DFT results

With PBEsol, we obtain for Pt₂AgSn₄ (space group R3̄m, rhombohedral) a cell volume per atom of 22 A^3/atom. With r2SCAN, we obtain for Mg₂Mo₄NiRh₅ (space group I4/mmm, tetragonal) (-2% (001) biaxial strain) a calculated electronic band gap of 0.0 eV. With rVV10, we obtain for C6H12 (space group P21/c) (at 3 GPa) an average electron effective mass of 1.45 m₀. Calculations on GaInPAs (space group Pmm2, orthorhombic) with r2SCAN yield a cell volume per atom of 24 A^3/atom. With PET-OMAD-S (machine-learned potential), we obtain for In₂Al₅P₆As (space group R3m, rhombohedral) (+0.75% (112̄0) biaxial strain) a cell volume per atom of 22 A^3/atom. Calculations on ScCsMo₂O₈ (space group P3̄m1, trigonal) with GAM (remark: doubtful) yield a hole effective mass (harmonic mean over directions) of 3.531 m₀. Calculations on UCr₂ (space group Imma, orthorhombic) with SevenNet-0 (machine-learned potential) yield a ΔHf of 0.1 eV/atom. Calculations on LiAlSe₂ (space group I4̄2d, tetragonal) with HSE12 yield a calculated lowest direct band-gap energy E_dir of 4.220 eV and a hole effective mass (harmonic mean over directions) of 0.554 m₀. Measurements on LiAlSe2 (Pna21) find a band gap of 3.6 eV (powder, optical band gap). With PBEsol, we obtain for η-AuSn₄ (space group Ccce, orthorhombic) (ε_[100] = +1.2%, uniaxial) an average DOS within approximately ±0.2 eV of the Fermi level of 0.452 states/eV per atom and a stress along the uniaxial loading direction (positive for tension) of 0.594 GPa. With LDA, we obtain for Sn₇Ge₂Si₅ (space group R3m, rhombohedral) a calculated electronic band gap of 0.0 eV. Calculations on NaAlSe₂ (space group P3̄m1, trigonal) with SevenNet-0+D3(BJ) (machine-learned potential) yield a ΔHf of -1.0 eV/atom. With PBEsol, we obtain for Fe₅Co₂ (space group C2/m, monoclinic) a cell volume per atom of 11 A^3/atom. With TPSS, we obtain for V₅Ta₃ (space group P4/mmm, tetragonal) an average DOS within approximately ±0.2 eV of the Fermi level of 1.609 states/eV per atom. With PBEsol, we obtain for Mn₃Pd₇ (space group C2/m, monoclinic) (ferromagnetically ordered) a net spin moment of 1.3 Bohr magnetons per atom. With r2SCAN, we obtain for Cd₅Zn₂Te₇ (space group R3m, rhombohedral) an average electron effective mass of 0.10 m₀. With evGW@r2SCAN, we obtain for CuNCO (space group P2₁/m, monoclinic) (+0.75% (001) biaxial strain) a calculated lowest direct band-gap energy E_dir of 5.678 eV. With PET-OMAD-S (machine-learned potential), we obtain for Zr2WNb2C5 (space group R-3m) a GH of 157.1 GPa, an E_VRH of 393.9 GPa, an elastic tensor component C11 of 461.8 GPa, an elastic tensor component C12 of 154.6 GPa, an elastic tensor component C13 of 182.7 GPa and an elastic tensor component C33 of 434.3 GPa. Calculations on β-Li3N (space group P63/mmc) (+4.5% shear strain between [11-20] and [1-100]) with BLYP yield an average electron effective mass of 0.39 m₀. With LDA, we obtain for TaMo2B2 (space group P4/mbm) (+2.4% biaxial strain in the (001) plane) an average DOS within approximately ±0.2 eV of the Fermi level of 0.571 states/eV per atom. Calculations on In₃Ga₂As₅ (space group C2, monoclinic) (+2.4% (100) biaxial strain) with r2SCAN yield a strain energy of 9.191 meV atom⁻¹ and an avg. in-plane stress (+ = tension) of 2.323 GPa. Calculations on LaCdPTe (space group R3̄m, rhombohedral) with r2SCAN yield a cell volume per atom of 31 A^3/atom. Calculations on Cu2BiBSe4 (space group Ama2) with PBEsol yield a cell volume per atom of 21 A^3/atom. With PBEsol, we obtain for MgLa₂CoC (space group P4/mmm, tetragonal) (under 4 GPa) a cell volume per atom of 20 A^3/atom. With r2SCAN, we obtain for ScCuOSe (space group R3̄m, rhombohedral) (with the lattice vectors of ScCuOS) a nearest-neighbor distance averaged over all atoms of 2.206 Å and a mean distance between the selenium site and the 4 closest atoms of 2.381 Å. With PBEsol, we obtain for Fe₄N₃ (space group I4/mmm, tetragonal) (collinear AFM, moments changing sign from one (100) plane to the next) a cell volume per atom of 9 A^3/atom. With MS-PBEl, we obtain for RhAgCuAl₅ (space group P3m1, trigonal) a cell volume per atom of 16 A^3/atom. Calculations on W3OsS4 (space group P-1) with r2SCAN+rVV10 (remark: doubtful: it includes the strain energy of another functional's geometry) yield a ΔHf of -0.3 eV/atom. With PET-MAD-S 1.6 (machine-learned potential), we obtain for PbS (space group Pm-3m) (at 6 GPa) a cell volume per atom of 22 A^3/atom. Experiment gives PbS (Fm-3m) at ambient pressure a volume of 25.86 Å³/atom (120 K, diffraction). With r2SCAN, we obtain for a sheet of CrSbS4 (remark: not the ground state) a net spin moment of 0.5 Bohr magnetons per atom. With rSCAN, we obtain for RuH₃ (space group Pm3̄m, cubic) (with the lattice vectors of FeH₃) an average DOS within approximately ±0.2 eV of the Fermi level of 0.237 states/eV per atom and an average vF of 7.851 10⁵ m/s. With GAM, we obtain for CrP₂Se₆ (space group R3, rhombohedral) an average DOS within approximately ±0.2 eV of the Fermi level of 0.524 states/eV per atom, a spin polarization around the Fermi energy of 84.43 % and a largest atomic spin magnetic moment of 3.079 μB. Calculations on TiCoPtAl (space group F-43m) (+2.4% uniaxial strain along [001], other dimensions held) with r2SCAN+rVV10 yield a net spin moment of 0.5 Bohr magnetons per atom.